{"formula": "InAlN2", "sg": "R3m", "case": "-0.8% biaxial strain in the (10-10) plane", "xc": "PBEsol", "energy relative to the unstrained structure [meV/atom]": 1.704, "average in-plane normal stress (+ tensile, − compressive) [GPa]": -2.535}
{"formula": "Ga₂B₂As₂PSb", "sg": "P2", "xc": "r²SCAN+SOC", "remark": "doubtful: the gap is so narrow that the bands may be crossed or inverted", "calculated band gap Eg [eV]": 0.13}
{"formula": "LuCoC", "sg": "P4₂/mmc", "xc": "MACE-MPA-0 (machine-learned potential)", "max. Γ phonon freq. (computed cell) [cm-1]": 948.1}
{"formula": "SnSc₄S₇", "sg": "P-3m1", "xc": "LDA", "remark": "without LO-TO splitting", "highest optical phonon frequency at Γ [cm-1]": 371}
{"formula": "Sn₂Pb₉Si", "sg": "P3m1", "xc": "r2SCAN", "ΔHf [eV/atom]": 0.21}
{"formula": "TaWIr₆", "sg": "P-6m2", "xc": "r2SCAN", "phonon-limited basal-plane resistivity at 300 K [μΩ-cm]": 16.80, "phonon-limited resistivity along the c axis at 300 K [μΩ-cm]": 11.55, "electron-phonon coupling constant λ": 0.285, "electron mean free path at 300 K [nm]": 11.59}
{"formula": "beta-tungsten monoboride", "sg": "Cmcm", "xc": "HISS", "calculated band gap Eg [eV]": 0.00, "expt.": "band gap 0 eV (a metal, no gap)"}
{"formula": "K2SCl4Br2", "sg": "I4/m", "xc": "r2SCAN", "static k value": 9.1}
{"formula": "K2S2O5", "sg": "P21/m", "case": "-2.25% biaxial strain in the (001) plane", "xc": "PBEsol", "calculated band gap Eg [eV]": 3.36}
{"formula": "Ba₂SrSb₂", "sg": "P-3m1", "xc": "PET-OMat-S+D3(BJ) (machine-learned potential)", "Hill-averaged shear modulus GH [GPa]": 11.30, "Young's modulus E in the Hill approximation [GPa]": 29.83, "elastic modulus C11 [GPa]": 44.54, "elastic modulus C12 [GPa]": 24.45, "elastic modulus C13 [GPa]": 17.81, "elastic modulus C33 [GPa]": 41.04}
{"formula": "CaCu2Sn", "sg": "R-3m", "xc": "PET-MAD-S 1.6 (machine-learned potential)", "elastic modulus C44 [GPa]": 16.99, "ν (Hill average)": 0.276, "polycrystalline longitudinal sound velocity [km s⁻¹]": 4.050, "transverse elastic wave velocity in the polycrystal [km s⁻¹]": 2.254, "Debye temperature ΘD from the average sound velocity [K]": 271.2}
{"formula": "TeSeO₆", "sg": "R32", "case": "2 + 2 superlattice", "xc": "PBEsol", "remark": "doubtful", "ε∞ (isotropic average)": 6.564, "orientation-averaged phonon thermal conductivity at 300 K [W/m-K]": 26.24, "κL perpendicular to c at 300 K [W/m-K]": 22.20, "κL,c(300 K) [W/m-K]": 34.31, "mean phonon thermal conductivity κph at 300 K, excluding phonon-isotope scattering [W/m-K]": 26.82, "static refractive index n(0) averaged over directions": 2.562}